We ran MACE-MPA-0 (machine-learned potential) on Zr₃Sc (No. 221) (fixed CeZr₃ cell) and found that its bulk modulus K is 59 GPa.

We ran optB88-vdW on B₂NAs (No. 187) and found that its formation energy is 0.61 eV per atom.

When ScGa₃C₃ (No. 187) is calculated with r²SCAN, the formation energy is 0.54 eV per atom.

We ran MACE-MPA-0 (machine-learned potential) on Zr₃Ti₃WN₇ (No. 8) and found that its minimum optical phonon frequency ω_min at the Γ point (imaginary modes negative) is 26.12 1/cm.

We ran r²SCAN on TiTe₂ (No. 205) and found that its N(E) within ~0.4 eV of E_F is 0.507 states/eV per atom, its DOS spin polarization near E_F is 35.56 % and its largest on-site spin moment is 1.392 μB.

When RbK₂Mn₂F₇ (No. 139) (+1% biaxial strain parallel to (001)) is calculated with vdW-DF (remark: not the ground state), the calculated energy gap is 1.99 eV.

We ran r²SCAN on Ba₂SrSeO₆ (No. 148) and found that its calculated minimum vertical band gap is 3.323 eV.

When LaTaN2F2 (Cmc21) (+3.38% shear strain between [001] and [010]) is calculated with PBE, the energy relative to the unstrained structure is 2.118 meV per atom and the τ_shear is 1.314 GPa.

We ran PBE on rock-salt SnSe (+1.6% biaxial strain parallel to (001)) and found that its atomic volume is 29.0 Å³/atom. Experiment gives unstrained SnSe (Fm-3m) a volume of 27.27 Å³/atom (diffraction).

We ran PBE on ScGaO₃ (No. 161) and found that its density is 4.937 g cm⁻³, its mean nearest-neighbor separation is 1.975 Å, its lattice constant a is 5.217 Å, its cell length c is 13.93 Å and its average nearest-neighbor distance at the 6-coordinate Ga site is 2.049 Å.

We ran LDA on ordered W₀.₅Mo₀.₅N (No. 25) (uniaxially strained by +0.75% along [010]) and found that its N(E) within ~0.2 eV of E_F is 0.521 states/eV per atom and its Fermi-surface average of v_F is 5.276 10⁵ m/s.

When Cd4MgTe5 (R3m) is calculated with PBEsol, the directionally averaged hole effective mass (harmonic mean) is 0.191 m_e.

When FeNiCdZn (No. 25) is calculated with MACE-MPA-0 (machine-learned potential), the atomic volume is 14.5 Å³/atom.

We ran PBE on RuFeCoSi (No. 216) and found that its total magnetic moment per atom is 1.17 μ_B/atom. As measured, it has a saturation moment per atom of 1.2 μB (5 K, isothermal magnetisation).

We ran r2SCAN+rVV10 on NiSbS₃ (No. 12) and found that its calculated energy gap is 0.00 eV.

We ran LDA on Ti4C3 (R-3m) (-1.5% biaxial strain in the (10-10) plane) and found that its N(E) within ~0.2 eV of E_F is 0.716 states/eV per atom.

When LaYAl2O6 (R32) (-1% uniaxial strain along [0001]) is calculated with MACE-MPA-0 (machine-learned potential), the energy relative to the unstrained structure is 1.147 meV per atom and the tension-positive uniaxial stress is -3.423 GPa.

We ran PET-OMAD-S+D3(BJ) (machine-learned potential) on ordered In₀.₇₅Ga₀.₂₅Se (No. 156) (+1% biaxial strain parallel to (0001)) and found that its atomic volume is 26.7 Å³/atom.

When ordered ZnS₀.₈Te₀.₂ (No. 119) is calculated with PET-OMat-S (machine-learned potential), the minimum optical phonon frequency ω_min at the Γ point (imaginary modes negative) is 47.55 1/cm.

When YRe2 (P63/mmc) is calculated with PBE, the N(E) within ~0.4 eV of E_F is 0.757 states/eV per atom.

We ran rSCAN on HfGeO₄ (No. 47) (under 5 GPa) and found that its calculated energy gap is 2.01 eV.

We ran PBE on Sn₂CO₆ (No. 21) and found that its atomic volume is 16.9 Å³/atom.

When anatase HfO2 (I41/amd) is calculated with PW91 (remark: doubtful: it includes the strain energy of another functional's geometry), the energy difference ΔE with respect to the fluorite structure is -94.19 meV per atom.

We ran PBE on Sn₂CGe (No. 156) (uniaxially strained by -1% along [0001]) and found that its lattice constant a is 3.962 Å, its cell length c is 6.645 Å, its density is 5.918 g cm⁻³, its mean nearest-neighbor separation is 2.344 Å, its minimum first-shell distance around Ge is 2.565 Å and its distance from germanium to the furthest atom in its first coordination sphere is 2.668 Å.